DFT results

formula; space group; case; method; remark; result; experiment
AuUSb₂; P4/nmm; -; HISS; not the ground state; calculated bandgap energy 0.0 eV; -
HfCuNS; R3̄m; -; r2SCAN; -; "lattice constant a 3.626 angstrom; cell length c 29.36 angstrom; crystallographic density D_x 8.587 g/cm^3; nearest-neighbor distance averaged over all atoms 2.227 angstrom"; -
SnZrNi₂O₆; R3; ferromagnetic; LDA+U; -; magnetic moment per atom 0.4 μB per atom; -
ordered Zn₀.₅Hg₀.₅S₀.₇₅Te₀.₂₅; R3m; -; r2SCAN; -; E_form -0.4 eV/atom; -
Pb₃HgSe₂Te₂; Cmmm; -; GFN1-xTB (tight binding); -; volume per atom 27 A^3/atom; -
GaNiCr₄C₂; P6̄m2; uniaxial strain ∥ [112̄0]: +1.5%, transverse dimensions constant; r2SCAN; -; "electronic DOS in a window of about ±0.2 eV centered on the Fermi energy 0.972 states/eV per atom; strain-induced change in total energy 2.772 meV per atom; uniaxial stress (tension positive) 5.549 GPa"; -
CrZr₄C₂N₃; I4mm; -; PBEsol; not the ground state; "electronic DOS in a window of about ±0.2 eV centered on the Fermi energy 0.434 states/eV per atom; spin polarisation near the Fermi level 33.67 %; highest spin magnetic moment among all atomic sites 1.868 Bohr magnetons"; -
CuAg₂Co₂; R3m; -; PBEsol; -; "electronic DOS in a window of about ±0.2 eV centered on the Fermi energy 0.995 states/eV per atom; spin polarisation near the Fermi level -69.13 %; highest spin magnetic moment among all atomic sites 1.721 Bohr magnetons"; -
ordered Ta₀.₅Nb₀.₅; P4/nmm; -; HSE06; -; calculated bandgap energy 0.0 eV; -
Sr2Au2InGa5; C2; -; PBEsol; -; volume per atom 21 A^3/atom; -
In₄Rh₆NbTi; Pmmm; -; HISS; -; electronic DOS in a window of about ±0.4 eV centered on the Fermi energy 0.386 states/eV per atom; -
ordered MgMnS₁.₅Te₀.₅; Cm; FM configuration; PBE0; -; magnetic moment per atom 1.2 μB per atom; -
PbPdHf; Pnma; -; PET-OMat-S (machine-learned potential); -; bulk modulus B_0 76 GPa; -
PtNb₂Si₂; Immm; -; PET-OMat-S (machine-learned potential); -; lowest ω_opt(Γ) (< 0 if imaginary) 88.30 1/cm; -
C2H5NO2; P21; at 4 GPa; RPA@r2SCAN; -; relative enthalpy ΔH vs. the P31 polymorph -3.05 meV per atom; -
ordered Sc₀.₂₅In₀.₂₅Al₀.₅N; Cmmm; 1.5 GPa; HSE06; -; volume per atom 10 A^3/atom; -
SiO₂; P2₁2₁2₁; -; HSE06; -; calculated minimum direct band gap 7.400 eV; SiO2 (P42/mnm): optical gap 8.75 eV (single crystal, 290 K, optical absorption threshold)
Ba2Pt2Pd2As3; I-4m2; on the lattice of Ba2Pt2Pd2P3; HSE06; -; calculated bandgap energy 0.0 eV; -
Cu₄La₄O₄SSe₃; P4mm; uniaxial strain ε = -0.8% along [110]; PBEsol; -; volume per atom 17 A^3/atom; -
Hg₂Mg₄STe₅; P3m1; -; LDA; -; electronic DOS in a window of about ±0.4 eV centered on the Fermi energy 0.347 states/eV per atom; -
C₂H₈N₄O₃; P2₁/c; 2 GPa; rVV10; without LO-TO splitting; maximum zone-center phonon frequency (no LO-TO splitting) 3406 1/cm; -
Ti5Li3; P4/mmm; -; HSE06; -; E_form 0.2 eV/atom; -
TlH₂N; P2₁/m; (001) biaxial strain, ε = +1%; vdW-DF2; doubtful: a label or description may not fit the structure that was computed; electron band mass 0.35 m_0; -
Al₂CuPtTi₂; P6̄m2; uniaxial strain ε = -1.6% along [11̄00]; r2SCAN; -; average transverse strain 0.568 %; -